Calculated properties

| crystal | symmetry | system | functional | remark | result | measured |
|---|---|---|---|---|---|---|
| dissociation of an isolated CHF2O molecule into COF2 and H⁻ upon capture of a free electron | - | parent molecule: difluoromethoxy radical | r2SCAN-D4//ωB97X-D3(BJ) | not checked against measurements | minimum energy thermochemically required for the reaction at 0 K -0.39 eV | - |
| ZnO (space group P63mc) doped with 2.6×10²¹ cm⁻³ B (6.25% of the Zn sublattice) | - | periodic array of neutral dopants, at the undoped r2SCAN lattice, no spin-orbit coupling | r2SCAN | the same calculation in HSE06 missed its lab check | band-filling shift of the absorption edge for as many electrons in the rigid bands of the dopant-free host 1.998 eV; optical effective mass of the undoped host in the rigid-band approximation at the same electron concentration 0.584 m₀; rigid-band unscreened plasma energy of the pristine host at equal electron density 2.50 eV | - |
| H3O⁺-mediated acid hydrolysis of Si(OH)2F-F at the silicon–fluorine bond in aqueous media | - | 3 further explicit waters, etchant at 1 mol/L, an alternative to the lowest path found, associative path | LC-ωPBE-D3(BJ)/SMD//B3LYP-D4 | this method missed its lab check; probably too high, as the hydronium must stay beside the bond | Gibbs energy of activation at 25 °C taken as the largest increase from the reactants or any preceding minimum 90.8 kJ/mol | - |
| NiAl | Pm-3m | (401) surface, unreconstructed, vicinal to Al-ended (100), second lowest-energy edge termination in PBEsol at midway chemical potentials, whose least coordinated atom is Al with 6 neighbours, with 0.5 more Al atoms per period than the crystal and its terraces would have | PBEsol | not checked against measurements | vacuum work function 4.13 eV | NiAl (Pm-3m): work function 4.8 eV (single crystal, (110) face) |
| gas-phase bond fission of TiCl2Br2 yielding TiClBr2 + Cl | - | - | CCSD(T)//ωB97X-D3(BJ) | not checked against measurements; some of this molecule's thresholds have a large triples correction | bond dissociation energy (BDE) at 0 K 3.99 eV | - |
| the gas-phase dissociation SiH2(SH) → SiH2 + SH | - | - | ωB97M-V//ωB97X-D3(BJ) | not checked against measurements | bond dissociation energy (BDE) at 0 K 2.75 eV | - |
| HfZrO4 | P-1 | P on O's site, an ordered alloy, on the 2i site with 1 Hf + 2 Zr + 1 O neighbours at a mean 2.20 Å | r2SCAN with HSE06 band edges | an unsure finite-size correction; the host's gap may be too narrow; this method missed its lab check | charge-state transition level (+5/+3) referenced to the VBM 2.45 eV; charge-state transition level (+5/+3) under the CBM 2.93 eV | - |
| the gas-phase dissociation AlMe(NMe2) → AlMe + NMe2 | - | - | B2GP-PLYP-D3(BJ)//ωB97X-D3(BJ) | not checked against measurements | bond dissociation energy (BDE) at 0 K 2.44 eV | - |
| Σ13 (31-40) twin boundary in WC-type WC | - | - | PBEsol + Landauer transport | the same calculation in r2SCAN missed its lab check on pure metals' clean boundaries | Sharvin-corrected specific resistance 17.2 fΩ m²; average electron reflection coefficient 83.8 %; area-normalized Landauer conductance 0.04860 ×10¹⁵ S/m² | - |
| diffusion of the Ni self-interstitial along the (110) twin boundary in MnP-type NiSi | - | - | r2SCAN | not checked against measurements; a path might leave an antisite behind | migration energy along [1-10] 1.32 eV; lowest-direction migration energy relative to bulk -0.78 eV; migration barrier in the easiest direction minus the bulk's, plus the segregation energy -0.90 eV | - |
| clean (111) surface of platinum | - | reaction [C6H15O3Si]* + MoO2Cl2 → Cl* + [C6H15O3Si]MoO2Cl* at a full inhibitor layer of trimethoxy(propyl)silane (bound by Si(nPr)(OMe)3 → SiC6H15O3* + ½ H2; 1.8 per nm²), 1.67 nm² cell | r2SCAN+rVV10 | not checked against measurements; the top may be a constrained point on the way into the layer | saddle-point energy relative to the isolated reactants -0.40 eV | - |
| the aqueous cleavage of the Si-O bond of SiH(OH)2-OSiH3 (a cluster model of hydrogen silsesquioxane) by H3PO4 | - | 3 further explicit waters, etchant at 1 mol/L, associative path | LC-ωPBE-D3(BJ)/SMD//B3LYP-D4 | this method missed its lab check; the change with temperature is unreliable | lg(k/s⁻¹) per bond from Eyring theory at 80 °C and c(etchant) = 1 mol/L 0.9; lg(k/s⁻¹) per bond from Eyring theory at 160 °C and c(etchant) = 1 mol/L 1.3 | - |
| surface reaction cyclo[CCCH2CH2CHCHCH2CH](ads) → cyclo[CCCH2CH2CCHCH2CH](ads) + H(ads) on Rh(211) | - | - | harmonic transition-state theory on RPBE//rev-vdW-DF2 | - | log10 k_fwd (s⁻¹) at 200 °C 4.9; log10 k_fwd (s⁻¹) at 300 °C 6.4; log10 k_fwd (s⁻¹) at 400 °C 7.5; log10 of the site-normalized backward rate constant in s⁻¹ at unit coverages, 300 °C 8.9 | - |
| GaN | P63mc | I2 stacking fault on (0001), under 2% tensile biaxial strain in the plane, repeated every 51 Å | HSE06 on r2SCAN geometries | not checked against measurements | calculated decrease in band gap 0.068 eV; valence-band offset relative to the perfect crystal (positive when the edge is higher) 0.016 eV; CBM shift relative to the perfect crystal -0.052 eV; calculated bandgap of the fault-free crystal 2.945 eV | - |
| an adatom of Ge on free-standing monolayer 2H-WS2 | - | - | HSE06 | such values missed their lab check | charge-state transition level (+2/+1) referenced to the VBM 0.00 eV; charge-state transition level (+2/+1) under the CBM 2.37 eV; ε(+2/+1) vs. vacuum -6.12 eV; charge-state transition level (+1/0) referenced to the VBM 0.99 eV; charge-state transition level (+1/0) under the CBM 1.37 eV; ε(+1/0) vs. vacuum -5.12 eV | - |
| amorphous In-Ga-Zn-O (In:Ga:Zn = 4:1:1) | - | In atom (bonded to 5 O; 2.67 Å from the defect) at interstitial H (charge +1; as a hydroxyl; nearest metals Ga at 2.4 Å, In at 2.7 Å, In at 2.7 Å, Ga at 2.9 Å and Ga at 3.1 Å) | LAK on r2SCAN geometries | such values missed their lab check, which had only other elements; a learned potential made the glass | ¹¹⁵In quadrupole coupling C_Q (eQV_zz/h) 372 MHz | - |
| amorphous HfO2 and amorphous SiO2 between TiN(001) electrodes with 1.7 more O per nm² | - | O atom (bonded to 1 Si at 1.62 Å and 1 Ti at 1.84 Å with an angle of 133°; 2.0 Å into the amorphous SiO2 from the electrode's outer plane) in a stack | r2SCAN | one small model of the interface | ground-state net Bader charge on the oxygen atom -1.43 e; number of electrons gained by the core-ionized atom in bands within ~1 eV of E_F 0.00 | - |
| isolated system of one neutral silicon atom and one neutral lutetium atom | - | lowest electronic state found | scalar-relativistic r2SCAN | - | ε_HOMO(R = 0.6 Å) -4.16 eV; ε_HOMO(R = 0.7 Å) -4.77 eV; ε_HOMO(R = 0.8 Å) -3.47 eV; ε_HOMO(R = 0.9 Å) -3.46 eV; ε_HOMO(R = 1 Å) -3.37 eV; ε_HOMO(R = 1.1 Å) -3.72 eV | - |
| P42/nmc-phase Hf0.75Zr0.25O2 with 6.25% O-site vacancies left uncompensated | - | stress-free, one quasi-random Hf24Zr8O60 cell | r2SCAN+rVV10 | - | density ρ 9.404 g/cm³ | - |
| H2S adsorbate on the (101) surface of α-cristobalite SiO2 bearing 2.4 Me3SiO– and 2.4 OH groups per nm² | - | coverage 0.61 per nm², intact | RPA+rSE@PBEsol//r2SCAN+rVV10 | not checked against measurements; one of several forms of this termination | adsorption energy E_ads (negative = exothermic) -0.44 eV | - |
| Si vacancy with added 2 H near the interface of SiO2 on Si(001) (model 3) | - | 3.4 Å into the Si from interface 1 | HISS | one site in one model; includes a wider rearrangement of the stack; not checked against measurements | binding energy against dissociation into 2 free H atoms (positive = bound), with charge -1 conserved 6.00 eV; binding energy against dissociation into 2 free H atoms (positive = bound), with charge -2 conserved 6.04 eV; binding energy (positive if bound) relative to 2 free H atoms (Fermi level at the CBM of Si) 6.00 eV | - |
| gas-phase dissociative electron attachment e⁻ + Ru(MeCp)H → Ru(MeCp)⁻ + H | - | - | r2SCAN-D4//ωB97X-D3(BJ) | not checked against measurements; a ground state's spin is unsure | minimum energy thermochemically required for the reaction at 0 K 2.64 eV | - |
| atomic H adsorbed on Al-terminated θ-CuAl2(001) precovered with 2.2 acac per nm² | - | 1.83 nm² cell, acac: acetylacetonate | rev-vdW-DF2 | the layer has a lower arrangement that the search missed | shortest adsorbate-to-substrate H–Al bond distance 1.68 Å | - |
| oxidation of the Si-Si bond in the SiGe cluster model SiH2(OH)-Si(SiH3)2GeH3 by aqueous H2O2 | - | 3 further explicit waters, etchant at 1 mol/L, multistep oxidation | r2SCAN-D4/SMD//B3LYP-D4 | this method missed its lab check; in ωB97M-V/SMD it lies below a neighboring minimum, so is no barrier from that side | Gibbs free energy of the first transition state (Si-O bond formation and H transfer) relative to the separated reactants at 25 °C 53.4 kJ/mol; ΔG of TS2 vs. separated reactants (H transfer, 25 °C) 55.9 kJ/mol | - |